Calculated properties

Sn5S3Se7 [P3m1] (+3% biaxial strain in the (0001) plane) was studied in DFT (LDA), where its atomic volume equals 24.0 Å^3/atom. When CoPt (P4/mmm) is measured, the volume is 13.34 Å³/atom (diffraction). Within r2SCAN+rVV10, CoPt [Pm-3m] is found to have an atomic volume of 13.7 Å^3/atom. orthorhombic ordered Si0.5Sn0.5 [Fmmm] (biaxial ε_∥ = -1.2%, (010) plane) was studied in DFT-PBEsol, where its atomic volume equals 27.9 Å^3/atom. Within MACE-MPA-0 (machine-learned potential), monoclinic VTi3O8 [C2/m] (biaxial ε_∥ = -1.5%, (100) plane) is found to have an atomic volume of 10.5 Å^3/atom. hexagonal WNbP2Cl2 [P-6m2] was studied in PBE+D3(BJ), where its atomic volume equals 17.2 Å^3/atom. Within DFT-PBE, MgMnO2 [R3m] is found to have an atomic volume of 13.0 Å^3/atom. As measured, unstrained NbS (P63/mmc) has a volume of 15.42 Å³/atom (diffraction). NiAs-type NbS [P63/mmc] (+2% biaxial strain in the (0001) plane) was studied in DFT-r2SCAN, where its atomic volume equals 16.0 Å^3/atom. In experiments on unstrained ZnS (10-layer polytype, P63mc), the volume is 19.76 Å³/atom (diffraction). 10H-ZnS (ε_[0001] = +1.5%, uniaxial) was studied in DFT (LDA), where its atomic volume equals 19.2 Å^3/atom. CuGaAsBr [I212121] was studied in DFT-PBE, where its atomic volume equals 24.6 Å^3/atom. Within DFT-PBEsol, rhombohedral CdHgSTe [R3m] (external pressure of 1 GPa) is found to have an atomic volume of 28.9 Å^3/atom. As measured, ZrPbO3 (Pbam) at ambient pressure has a volume of 14.27 Å³/atom (100 K, diffraction). cubic ZrPbO3 [Pm-3m] (external pressure of 5 GPa) was studied in BLYP, where its atomic volume equals 14.6 Å^3/atom. HgZnSSe [P3m1] (-1.5% biaxial strain in the (0001) plane) was studied in DFT-PBE, where its atomic volume equals 24.7 Å^3/atom. Within DFT-PBE, CaTiO2Te [P3m1] is found to have an atomic volume of 16.8 Å^3/atom. tetragonal AuInO [P4/mmm] was studied in DFT-r2SCAN (remark: doubtful: it relaxed to a cell whose proportions differ from the given one's by over 8%), where its atomic volume equals 17.7 Å^3/atom. Within MACE-MPA-0 (machine-learned potential), trigonal Mg4GeSiO8 [P3m1] (biaxial ε_∥ = +1.5%, (0001) plane) is found to have an atomic volume of 11.4 Å^3/atom. Within PET-OMat-S (machine-learned potential), CoAuAgPb [R-3m] (at 5 GPa) is found to have an atomic volume of 17.6 Å^3/atom. Within DFT-PBEsol, orthorhombic CuInO [Cmme] (external pressure of 6 GPa) is found to have an atomic volume of 14.5 Å^3/atom. orthorhombic SnBa2 [Pnma] (ε_[001] = +4.5%, uniaxial) was studied in DFT-PBE, where its atomic volume equals 45.6 Å^3/atom. orthorhombic ordered Zr0.2Ti0.8N [Immm] (external pressure of 6 GPa) was studied in AM05, where its atomic volume equals 9.7 Å^3/atom. Within SevenNet-l3i5 (machine-learned potential), orthorhombic NiPdCoMn [Pmm2] (biaxial ε_∥ = -1%, (010) plane) (remark: doubtful: it relaxed to a cell whose proportions differ from the given one's by over 8%) is found to have an atomic volume of 12.2 Å^3/atom. Within RPBE, SnSi5C2 [Cm] is found to have an atomic volume of 16.9 Å^3/atom. In experiments on unstrained NiSi (Pnma), the volume is 12.09 Å³/atom (diffraction). Within DFT-PBEsol, B20 NiSi [P213] (+2.4% uniaxial strain along [111]) is found to have an atomic volume of 11.2 Å^3/atom. Within DFT-r2SCAN, β-pyrochlore Os2CsO6 (external pressure of 9 GPa) is found to have an atomic volume of 13.8 Å^3/atom. Ba2TiZrO6 [P4/mmm] was studied in DFT-PBEsol, where its atomic volume equals 13.6 Å^3/atom.